First-principles data

Q: What does HISS+SOC give for Mg2LaZn2 in I4/mmm (-3% biaxial strain in the (110) plane)?
A: The volume is 22.5 Å³/atom.

Q: What does r2SCAN give for orthorhombic rubidium hydrosulfide (RbHS) in Cmcm?
A: The volume is 26.0 Å³/atom.

Task: estimate the PBEsol result for orthorhombic Sc2InAlN4 in Cmmm.
Answer: volume 10.8 Å³/atom

Task: estimate the r2SCAN result for CaZn3Te4 in P-4m2.
Answer: volume 32.0 Å³/atom

Task: estimate the AM05 result for monoclinic CdZn5STe3Se2 in Cm.
Answer: volume 25.6 Å³/atom

Q: What does PET-OMat-S (machine-learned potential) give for monoclinic Ni3Sn4 in C2/m (at 10 GPa)?
A: The volume is 16.7 Å³/atom.
In experiments on Ni3Sn4 (C2/m) at ambient pressure, the volume is 17.86 Å³/atom (diffraction).

Task: estimate the r2SCAN+D3(BJ) result for monoclinic Cs2HfCl2I4 in C2/m.
Answer: volume 39.6 Å³/atom

Q: What does r2SCAN give for hexagonal Ca3Si5 in P-62m?
A: The volume is 22.3 Å³/atom.

Q: What does optB88-vdW give for monoclinic BaScTe3 in C2/m (remark: doubtful: it relaxed to a cell whose proportions differ from the given one's by over 8%)?
A: The volume is 38.3 Å³/atom.

Q: What does r2SCAN+SOC give for orthorhombic Cd2SeTe in Pmmn?
A: The volume is 25.6 Å³/atom.

Task: estimate the HISS result for orthorhombic Ti2NbIn in Cmmm.
Answer: volume 18.2 Å³/atom

Q: What does SevenNet-l3i5 (machine-learned potential) give for hexagonal Ni3Sn in P63/mmc (-1.6% biaxial strain in the (10-10) plane)?
A: The volume is 12.8 Å³/atom.
As measured, unstrained Ni3Sn (P63/mmc) has a volume of 12.89 Å³/atom (diffraction).